Calculated properties

AsP3 [#146], silicon replacing arsenic, sublattice concentration 1/18
functional: DFT-r2SCAN
unit cell dimension a: 7.895 Å
cell parameter along the c axis: 4.568 Å
average distance from the dopant site to its 3 nearest neighbors: 2.317 Å
change in average atomic volume: -0.462 %

ordered MgS0.8Se0.2 [#139], calcium replacing magnesium (next to 2 S and 4 Se), sublattice concentration 1/25
functional: DFT-r2SCAN
unit cell dimension a: 3.740 Å
cell parameter along the c axis: 26.36 Å
average distance from the dopant site to its 6 nearest neighbors: 2.760 Å
change in average atomic volume: 1.334 %

fergusonite NbLaO4, zinc replacing niobium, sublattice concentration 1/4
functional: DFT-r2SCAN
unit cell dimension a: 7.935 Å
lattice parameter b: 11.56 Å
cell parameter along the c axis: 5.580 Å
average distance from the dopant site to its 4 nearest neighbors: 1.954 Å
change in average atomic volume: 0.161 %

FeSi-type TcSi, zinc replacing silicon, sublattice concentration 1/16
functional: DFT-r2SCAN
unit cell dimension a: 4.751 Å
average distance from the dopant site to its 13 nearest neighbors: 2.736 Å
change in average atomic volume: 0.424 %

Al3Pd [#62], gallium replacing aluminum (9-fold site), sublattice concentration 1/24
functional: DFT-r2SCAN
unit cell dimension a: 6.588 Å
lattice parameter b: 7.873 Å
cell parameter along the c axis: 5.004 Å
average distance from the dopant site to its 9 nearest neighbors: 2.776 Å
change in average atomic volume: 0.081 %

Nb2Mn3Al [P63/mmc], Ta substituting for Nb, 1 in 12
functional: DFT-PBEsol
unit cell dimension a: 4.818 Å
cell parameter along the c axis: 7.964 Å
average distance from the dopant site to its 16 nearest neighbors: 2.860 Å
change in average atomic volume: -0.042 %

Na5GaGe2 [P21/m]
functional: DFT-r2SCAN
unit cell dimension a: 5.586 Å
lattice parameter b: 9.228 Å
cell parameter along the c axis: 8.240 Å

L12 Pd3V, cadmium replacing vanadium, sublattice concentration 1/8
functional: DFT-r2SCAN
unit cell dimension a: 3.889 Å
average distance from the dopant site to its 12 nearest neighbors: 2.811 Å
change in average atomic volume: 0.566 %

CuRh3 [#139], silver replacing copper, 25% Ag-doped
functional: DFT-r2SCAN
unit cell dimension a: 3.788 Å
cell parameter along the c axis: 15.16 Å
average distance from the dopant site to its 12 nearest neighbors: 2.711 Å
change in average atomic volume: 2.376 %

Na2ZnGe2Se6 [Fmmm], Li substituting for Zn, 1 in 4
functional: DFT-r2SCAN
unit cell dimension a: 11.09 Å
lattice parameter b: 11.05 Å
cell parameter along the c axis: 18.93 Å
average distance from the dopant site to its 4 nearest neighbors: 2.582 Å
change in average atomic volume: -0.501 %

SrBaSe2O8 [#148], nitrogen replacing oxygen (3-fold site), sublattice concentration 1/32
functional: DFT-HSE06
unit cell dimension a: 5.420 Å
cell parameter along the c axis: 22.90 Å
mean dopant–nearest-neighbour distance: 1.737 Å
change in average atomic volume: -1.019 %

ordered In0.5Al0.5N [#6], carbon replacing nitrogen (site 2 of 8), 12.5% C-doped
functional: DFT-r2SCAN
unit cell dimension a: 7.953 Å
lattice parameter b: 3.261 Å
cell parameter along the c axis: 8.017 Å
average distance from the dopant site to its 4 nearest neighbors: 2.123 Å
change in average atomic volume: 1.171 %

ordered Sn0.25Si0.75 [#156], arsenic replacing silicon (site 3 of 9), sublattice concentration 1/27
functional: DFT-r2SCAN
unit cell dimension a: 4.035 Å
cell parameter along the c axis: 20.05 Å
average distance from the dopant site to its 4 nearest neighbors: 2.574 Å
change in average atomic volume: 0.237 %

AlNa3F6 [#14]
functional: DFT-r2SCAN
unit cell dimension a: 5.354 Å
lattice parameter b: 5.587 Å
cell parameter along the c axis: 9.358 Å
experiment: a = 5.414 Å (monoclinic alpha phase, 295 K, P21/n setting, diffraction, on the paper's own axes)

B6P5Sb [Cm], Ge substituting for P (site 4 of 5), 1 in 10
functional: DFT-r2SCAN
unit cell dimension a: 17.25 Å
lattice parameter b: 3.288 Å
cell parameter along the c axis: 5.752 Å
average distance from the dopant site to its 4 nearest neighbors: 2.057 Å
change in average atomic volume: 1.295 %

MoNbS2Se2 [#187]
functional: r2SCAN+D3(BJ)
unit cell dimension a: 3.319 Å
cell parameter along the c axis: 12.52 Å

Al2PtCo2IrTi2 [#115], iron replacing cobalt (site 2 of 2), 12.5% Fe-doped
functional: DFT-r2SCAN
unit cell dimension a: 4.262 Å
cell parameter along the c axis: 6.023 Å
average distance from the dopant site to its 8 nearest neighbors: 2.613 Å
change in average atomic volume: -0.227 %

Ni2PtRhGe2 [#99], aluminum replacing germanium (next to 4 Ni, 4 Pt and 1 Rh), 25% Al-doped
functional: DFT-r2SCAN
unit cell dimension a: 3.567 Å
cell parameter along the c axis: 6.215 Å
average distance from the dopant site to its 9 nearest neighbors: 2.487 Å
change in average atomic volume: -0.543 %

NiPd6Mn [#123]
functional: DFT-r2SCAN
unit cell dimension a: 3.863 Å

Ru2MnTa3, (110) film, with a thickness of about 9 Å
functional: DFT-PBEsol
unit cell dimension a: 4.296 Å
lattice parameter b: 9.721 Å
average distance from each atom to its closest neighbor: 2.583 Å
distance between the outermost atomic planes: 6.737 Å

In6Ag4Au5 [#8], germanium replacing indium (site 1 of 6), sublattice concentration 1/18
functional: DFT-PBEsol
unit cell dimension a: 7.747 Å
lattice parameter b: 4.466 Å
cell parameter along the c axis: 19.03 Å
average distance from the dopant site to its 10 nearest neighbors: 2.998 Å
change in average atomic volume: -0.688 %

FeLa2NaO6 [#148], titanium replacing lanthanum, sublattice concentration 1/6
functional: DFT-r2SCAN
unit cell dimension a: 5.615 Å
cell parameter along the c axis: 13.29 Å
change in average atomic volume: -1.231 %

FeNi [#160], cobalt replacing nickel (site 1 of 4), 6.25% Co-doped
functional: DFT-PBEsol
unit cell dimension a: 2.471 Å
cell parameter along the c axis: 48.90 Å
average distance from the dopant site to its 12 nearest neighbors: 2.479 Å
change in average atomic volume: -0.288 %

InAgAu2Y3Mg2 [#8]
functional: DFT-r2SCAN
unit cell dimension a: 7.688 Å
lattice parameter b: 13.18 Å
cell parameter along the c axis: 4.056 Å

Mn2ZnC [R-3m], P substituting for C, 1 in 7
functional: DFT-r2SCAN
unit cell dimension a: 2.903 Å
cell parameter along the c axis: 19.27 Å
average distance from the dopant site to its 6 nearest neighbors: 2.188 Å
change in average atomic volume: 3.912 %

LaAu2ZnAl [I-4m2]
functional: DFT-r2SCAN
unit cell dimension a: 4.324 Å
cell parameter along the c axis: 11.23 Å
mass per unit volume: 9.894 g/cm^3
average distance from each atom to its closest neighbor: 2.741 Å
shortest interatomic distance: 2.587 Å

TiWSiC3 [#156]
functional: DFT-r2SCAN
unit cell dimension a: 3.177 Å
cell parameter along the c axis: 8.300 Å
mass per unit volume: 6.769 g/cm^3
average distance from each atom to its closest neighbor: 1.949 Å
shortest interatomic distance: 1.871 Å

TiCaGe2O7 [#5], fluorine replacing oxygen (site 2 of 4), sublattice concentration 1/21
functional: DFT-r2SCAN
unit cell dimension a: 6.835 Å
lattice parameter b: 8.602 Å
cell parameter along the c axis: 4.813 Å
mean dopant–nearest-neighbour distance: 1.799 Å
change in average atomic volume: 2.182 %

FeSrCa2O6 [#87]
functional: DFT-PBEsol
unit cell dimension a: 5.535 Å
cell parameter along the c axis: 8.333 Å
mass per unit volume: 4.157 g/cm^3
average distance from each atom to its closest neighbor: 2.003 Å
mean Ca–neighbor distance (12 nearest neighbors): 2.881 Å

TlKCl2 [#160], rubidium replacing potassium, sublattice concentration 1/7
functional: DFT-PBEsol
unit cell dimension a: 4.354 Å
cell parameter along the c axis: 22.92 Å
average distance from the dopant site to its 6 nearest neighbors: 3.202 Å
change in average atomic volume: 1.117 %

RbTbZnTe3 [Cmcm]
functional: DFT-PBEsol
remark: not the ground state
unit cell dimension a: 4.346 Å
lattice parameter b: 16.06 Å
cell parameter along the c axis: 11.53 Å

hexagonal WC, silicon replacing carbon, 12.5% Si-doped
functional: DFT-r2SCAN
unit cell dimension a: 2.965 Å
cell parameter along the c axis: 2.898 Å
average distance from the dopant site to its 6 nearest neighbors: 2.329 Å
change in average atomic volume: 5.922 %